{"formula": "AlBNSb", "sg": "Pmm2", "xc": "PET-MAD-S 1.6 (machine-learned potential)", "volume [Å³ per atom]": 14.6}
{"formula": "Na-Ga compound NaGa4", "sg": "I4/mmm, #139", "xc": "LDA", "volume [Å³ per atom]": 18.6, "expt.": "volume 19.96 Å³/atom (diffraction)"}
{"formula": "Ta6NbC7 (tantalum niobium carbide)", "sg": "R-3m, #166", "case": "external pressure of 9 GPa", "xc": "LAK", "volume [Å³ per atom]": 11.1}
{"formula": "ordered PtS1.25Se0.75", "sg": "Cm, #8", "case": "external pressure of 4 GPa", "xc": "MACE-MPA-0+D3(BJ) (machine-learned potential)", "volume [Å³ per atom]": 19.1}